Simulation summary

tetragonal InGeGaTe3 in I4mm / r2SCAN (remark: without LO-TO splitting) / highest optical phonon frequency at Γ: 158 cm^-1
tetragonal V2AuCu in P4mm / SOGGA11 (remark: without LO-TO splitting) / highest optical phonon frequency at Γ: 238 cm^-1
monoclinic NOCl in P21/c, 2 GPa / rVV10 (remark: without LO-TO splitting) / highest optical phonon frequency at Γ: 1905 cm^-1
cubic ScAgCuIn in F-43m / PBEsol (remark: without LO-TO splitting) / highest optical phonon frequency at Γ: 215 cm^-1
cubic MgSc2Zn in Fm-3m / HSE06 (remark: without LO-TO splitting) / highest optical phonon frequency at Γ: 278 cm^-1
HgMg3S3Se in R3m / PBEsol (remark: without LO-TO splitting) / highest optical phonon frequency at Γ: 378 cm^-1
TaB2 in Pmmn / HSE06 (remark: without LO-TO splitting) / highest optical phonon frequency at Γ: 737 cm^-1
tetragonal Rb2PdF5 in P4/mmm, ε_biax = +2.4% in the (100) plane, all other strains zero / SevenNet-l3i5 (machine-learned potential) (remark: without LO-TO splitting) / highest optical phonon frequency at Γ: 497 cm^-1
Be2SnZn2Te5 in Imm2 / MACE-MPA-0 (machine-learned potential) (remark: without LO-TO splitting) / highest optical phonon frequency at Γ: 494 cm^-1
IrNi7 in Fm-3m / PET-OMat-S (machine-learned potential) (remark: without LO-TO splitting) / highest optical phonon frequency at Γ: 291 cm^-1
trigonal Sn4Si3C in P3m1 / GFN1-xTB (tight binding) (remark: without LO-TO splitting) / highest optical phonon frequency at Γ: 548 cm^-1
PbMg4Se5 in Imm2, on the lattice of PbCd4Se5 / r2SCAN (remark: without LO-TO splitting) / highest optical phonon frequency at Γ: 282 cm^-1
rhombohedral Al4PAs2Sb in R3m / MACE-MPA-0 (machine-learned potential) (remark: without LO-TO splitting) / highest optical phonon frequency at Γ: 424 cm^-1
LiY2Ag in P4/mmm / LDA (remark: without LO-TO splitting) / highest optical phonon frequency at Γ: 346 cm^-1
cubic Hf3InN in Pm-3m, keeping the Ti3InN lattice / r2SCAN (remark: without LO-TO splitting) / highest optical phonon frequency at Γ: 665 cm^-1
Ga4PN2Sb in P-4m2 / HSE12 (remark: without LO-TO splitting) / highest optical phonon frequency at Γ: 532 cm^-1
B3 AlAs, 3 GPa / PBEsol (remark: without LO-TO splitting) / highest optical phonon frequency at Γ: 369 cm^-1 [measured: AlAs (zinc blende, F-43m) at ambient pressure: highest zone-centre phonon = 363 cm⁻¹ (Raman)]
orthorhombic AlPO4 in Cmcm / PET-OMAD-S (machine-learned potential) (remark: without LO-TO splitting) / highest optical phonon frequency at Γ: 1172 cm^-1
monoclinic Zn3Pb2SiP6 in C2 / r2SCAN (remark: without LO-TO splitting) / highest optical phonon frequency at Γ: 470 cm^-1
orthorhombic Cu2TeS in Cmc21 / PBEsol (remark: without LO-TO splitting) / highest optical phonon frequency at Γ: 304 cm^-1
cubic Si4GeSn3 in P-43m / BLYP (remark: without LO-TO splitting) / highest optical phonon frequency at Γ: 329 cm^-1
wurtzite MgSe, biaxially strained by +1% in the (0001) plane / r2SCAN+D3(BJ)-ATM (remark: without LO-TO splitting) / highest optical phonon frequency at Γ: 294 cm^-1
TaPt in Pmma, +1% uniaxial strain along [001] / PBEsol (remark: without LO-TO splitting) / highest optical phonon frequency at Γ: 182 cm^-1
hexagonal TaMoRu3Rh3 in P-6m2 / PBEsol (remark: without LO-TO splitting) / highest optical phonon frequency at Γ: 251 cm^-1